DFT results

- rhombohedral CrCl3, -2.25% strain applied along the [11-20] axis: vdW-DF-C09 maximum local spin moment 2.816 Bohr magnetons; vs experiment: CrCl3 (R-3): ordered moment = 2.86 μB (for Cr, at 5.5 K, by neutron diffraction, on a single crystal)
- trigonal AlGa2SbAs2 [P3m1]: DFT-r2SCAN (remark: without LO-TO splitting) highest phonon wavenumber at q = 0 (without LO–TO splitting) 368 cm-1
- Zr2Ge2TeO [P4mm]: DFT-PBEsol (remark: doubtful: it includes the strain energy of another functional's geometry) heat of formation -1.06 eV/atom
- rhombohedral ZnCdTe2 [R3m]: DFT-PBE bulk modulus B_0 38 GPa
- orthorhombic TaTi [Cmmm], +1.2% strain applied along the [100] axis: CHGNet 0.3.0 (machine-learned potential) energy relative to the unstrained structure 0.252 meV per atom, uniaxial stress (tension positive) 0.380 GPa
- cubic SrB6 [Pm-3m]: DFT-r2SCAN G_Hill 119.7 GPa, aggregate Young's modulus Y (VRH) 284.9 GPa, C11 433.1 GPa, C12 13.44 GPa, C44 80.69 GPa, Poisson's ratio (Hill) 0.190
- monoclinic Hg2Zn4SeSTe4 [C2], in the Cd4Hg2SeSTe4 lattice: DFT-HSE06 theoretical E_g 0.69 eV
- orthorhombic K4As3 [Cmcm]: DFT-PBEsol heat of formation -0.49 eV/atom
- cubic NbHfPb2O6 [Fm-3m]: SevenNet-0 (machine-learned potential) cell volume per atom 14.1 A^3/atom
- tetragonal Cu2CeGe2 [I4/mmm]: DFT-PBEsol heat of formation -0.52 eV/atom
- trigonal W2Se3Te [P3m1], -1.2% strain applied along the [1-100] axis: rev-vdW-DF2 energy relative to the unstrained structure 1.725 meV per atom, uniaxial stress (tension positive) -2.090 GPa
- rhombohedral Ga3In4P5As2 [R3m]: GFN1-xTB (tight binding) cell volume per atom 24.6 A^3/atom
- wurtzite InSb, Cmc2₁ starting structure: PBE+D4 bulk modulus B_0 42 GPa; vs experiment: InSb (zincblende, F-43m): bulk modulus = 47 GPa
- cubic CoMnS [F-43m], under an applied pressure of 6 GPa: DFT-PBEsol electronic DOS in a window of about ±0.2 eV centered on the Fermi energy 0.581 states/eV per atom, ⟨v_F⟩ 2.635 10⁵ m/s, spin polarization near the Fermi level 99.93 %, maximum local spin moment 3.065 Bohr magnetons
- LiNbO3 [Pna21], +2.4% biaxial strain in the (001) plane, other dimensions held: DFT-PBEsol electron effective mass m* 0.74 m₀
- ZnCdGa4O8 [F-43m]: DFT-r2SCAN electron effective mass m* 0.24 m₀